Computed values

compound  space group  theory  result  experimental value
Ag5Hg  P3m1  PET-OMat-S (machine-learned potential)  elastic modulus C44 18.42 GPa; Poisson's ratio νH in the Hill approximation 0.387  -
MgCdSSe  P3m1  DFT-PBEsol  elastic modulus C44 13.86 GPa; Poisson's ratio νH in the Hill approximation 0.364; longitudinal acoustic velocity (polycrystalline average) 4.277 km s⁻¹; speed of sound (shear waves, polycrystal) 1.975 km s⁻¹; θD from elastic constants 225.6 K  -
SnGeSSe  R3m  PET-OMat-S (machine-learned potential)  elastic modulus C44 27.35 GPa; Poisson's ratio νH in the Hill approximation 0.245; longitudinal acoustic velocity (polycrystalline average) 3.488 km s⁻¹; speed of sound (shear waves, polycrystal) 2.027 km s⁻¹; θD from elastic constants 229.8 K  -
AlB3P2As2  R3m  PET-OMAD-S (machine-learned potential)  elastic modulus C44 67.64 GPa; Poisson's ratio νH in the Hill approximation 0.225; Vickers hardness HV from an empirical formula 11.94 GPa; longitudinal acoustic velocity (polycrystalline average) 7.610 km s⁻¹; speed of sound (shear waves, polycrystal) 4.532 km s⁻¹; θD from elastic constants 610.9 K  -
GaAl4As4P  I-4  SevenNet-l3i5+D3(BJ) (machine-learned potential)  elastic modulus C44 43.25 GPa; highest Γ-point phonon frequency of the simulation cell 419.1 cm^-1; alloy formation enthalpy from the I-4 parent compounds GaAl4As5 and GaAl4P5 -4.724 meV atom⁻¹; Poisson's ratio νH in the Hill approximation 0.322; Vickers hardness HV from an empirical formula 4.714 GPa; longitudinal acoustic velocity (polycrystalline average) 5.593 km s⁻¹  -
chalcopyrite AgGaTe2  -  DFT (r2SCAN)  elastic modulus C44 24.75 GPa; Poisson's ratio νH in the Hill approximation 0.328; longitudinal acoustic velocity (polycrystalline average) 3.472 km s⁻¹; speed of sound (shear waves, polycrystal) 1.759 km s⁻¹; θD from elastic constants 187.5 K  longitudinal speed of sound 2.99 km/s, Debye temperature 212 K (chalcopyrite)
LaSiGeNbO8  I-4m2  MACE-MPA-0 (machine-learned potential)  elastic modulus C44 14.84 GPa; highest Γ-point phonon frequency of the simulation cell 830.0 cm^-1; alloy formation enthalpy from the I-4m2 parent compounds LaSi2NbO8 and LaGe2NbO8 5.708 meV atom⁻¹; Poisson's ratio νH in the Hill approximation 0.385; longitudinal acoustic velocity (polycrystalline average) 6.260 km s⁻¹; speed of sound (shear waves, polycrystal) 2.712 km s⁻¹  -
In5N2P3  R3m  MACE-MPA-0 (machine-learned potential)  elastic modulus C44 24.28 GPa; Poisson's ratio νH in the Hill approximation 0.327; Vickers hardness HV from an empirical formula 4.575 GPa; longitudinal acoustic velocity (polycrystalline average) 4.730 km s⁻¹; speed of sound (shear waves, polycrystal) 2.400 km s⁻¹; θD from elastic constants 286.1 K  -
BaSr2Ti3O9  P-3m1  DFT-PBE  elastic modulus C44 103.1 GPa; Poisson's ratio νH in the Hill approximation 0.236; longitudinal acoustic velocity (polycrystalline average) 7.635 km s⁻¹; speed of sound (shear waves, polycrystal) 4.489 km s⁻¹; θD from elastic constants 638.3 K  -
Sn4SeS7  P3m1  MACE-MPA-0+D3(BJ) (machine-learned potential)  elastic modulus C44 12.88 GPa  -
GaAlPSb  P3m1  PET-OMat-S (machine-learned potential)  elastic modulus C44 24.31 GPa; Poisson's ratio νH in the Hill approximation 0.284; Vickers hardness HV from an empirical formula 4.375 GPa; longitudinal acoustic velocity (polycrystalline average) 4.864 km s⁻¹; speed of sound (shear waves, polycrystal) 2.671 km s⁻¹; θD from elastic constants 301.2 K  -
Cu6PtNi  P-6m2  PET-OMat-S (machine-learned potential)  elastic modulus C44 40.62 GPa; highest Γ-point phonon frequency of the simulation cell 242.8 cm^-1; Poisson's ratio νH in the Hill approximation 0.357; longitudinal acoustic velocity (polycrystalline average) 4.599 km s⁻¹; speed of sound (shear waves, polycrystal) 2.170 km s⁻¹; θD from elastic constants 315.4 K  -
In5Sb4Bi  R3m  SevenNet-l3i5 (machine-learned potential)  elastic modulus C44 10.50 GPa  -
CoPt3Ni2  P4/mmm  EAM (force field)  elastic modulus C44 89.77 GPa; Poisson's ratio νH in the Hill approximation 0.376; longitudinal acoustic velocity (polycrystalline average) 4.253 km s⁻¹; speed of sound (shear waves, polycrystal) 1.897 km s⁻¹; θD from elastic constants 273.1 K  -
Zn5SeTe4  R3m  Stillinger-Weber (force field)  elastic modulus C44 22.63 GPa; Poisson's ratio νH in the Hill approximation 0.324; longitudinal acoustic velocity (polycrystalline average) 4.086 km s⁻¹; speed of sound (shear waves, polycrystal) 2.084 km s⁻¹; θD from elastic constants 231.2 K  -
In4Al4AsN7  P3m1  PET-OMat-S (machine-learned potential)  elastic modulus C44 44.96 GPa; highest Γ-point phonon frequency of the simulation cell 766.7 cm^-1; alloy formation enthalpy from the P3m1 parent compounds InAlN2 and InAlAs2 106.6 meV atom⁻¹; Poisson's ratio νH in the Hill approximation 0.307; Vickers hardness HV from an empirical formula 8.321 GPa; longitudinal acoustic velocity (polycrystalline average) 6.135 km s⁻¹  -